DFT results

Formula & Symmetry & experiment & Method & Longitudinal speed of sound [km/s] & Transverse speed of sound [km/s] & Debye temperature [K] \\
\hline
hexagonal cerium cobalt boride (CeCo3B2) & No. 191 & Debye temperature 278 K (calorimetric, specific heat) & r2SCAN+D4 & 6.65 & 3.87 & 576 \\
orthorhombic lanthanum nickel carbide (LaNiC2) & No. 38 & Debye temperature 445 K (orthorhombic Amm2, calorimetric, low-temperature specific heat) & rVV10 & 5.93 & 3.38 & 457 \\
tetragonal copper indium telluride (CuInTe2) & No. 122 & longitudinal speed of sound 3.52 km/s (at room temperature, by ultrasonic pulse-echo, on a polycrystal), transverse speed of sound 1.853 km/s (polycrystal, 295 K, ultrasonic pulse-echo), Debye temperature 195 K (chalcopyrite) & PBE & 3.46 & 1.84 & 192 \\
chalcopyrite CdSiP2 & - & Debye temperature 282 K (chalcopyrite) & r2SCAN & 5.94 & 3.28 & 389 \\
A7 Sb & - & longitudinal speed of sound 3.14 km/s (298 K), transverse speed of sound 1800 m/s (295 K), Debye temperature 200 K (0 to 300 K, approximate value) & PBE+D3 & 3.61 & 2.18 & 219 \\
hcp Tc & P63/mmc & longitudinal speed of sound 6220 m/s (hcp, polycrystal, 298 K), transverse speed of sound 3270 m/s (hcp, polycrystal, 298 K), Debye temperature 411 K (A3) & vdW-DF-cx & 6.72 & 3.59 & 493 \\
tetragonal Ni2YB2C & No. 139 & Debye temperature 490 K (calorimetric, specific heat) & optB86b-vdW & 6.88 & 3.51 & 525 \\
chalcopyrite ZnSnAs2 & I-42d & transverse speed of sound 2.49 km/s, Debye temperature 271 K (chalcopyrite, calorimetric, 0 K value, low-temperature specific heat) & LAK & 4.49 & 2.63 & 288 \\